First-principles data

orthorhombic O2 S1 (space group Aea2, No. 41), at 2 gigapascals; PET-OMAD-S+D3(BJ) (machine-learned potential) (remark: without LO-TO splitting); highest Γ-point phonon frequency 1266 cm-1; vs lab value: O2 S1 (Aea2) at ambient pressure: highest zone-centre phonon 1322 cm⁻¹ (infrared absorption)
tetragonal Mg1 Rb2 Si1 Te4 (space group I-42m, No. 121); BLYP; lowest zone-center optical phonon frequency (negative if imaginary) 30.37 cm-1
cubic Ni2 Sn1 Ta1 (space group Fm-3m, No. 225); PET-OMat-S (machine-learned potential); formation energy from the elements -0.19 eV per atom
CsRbZnTe (space group I-4m2); PET-OMat-S (machine-learned potential); volume 44.0 Å3/atom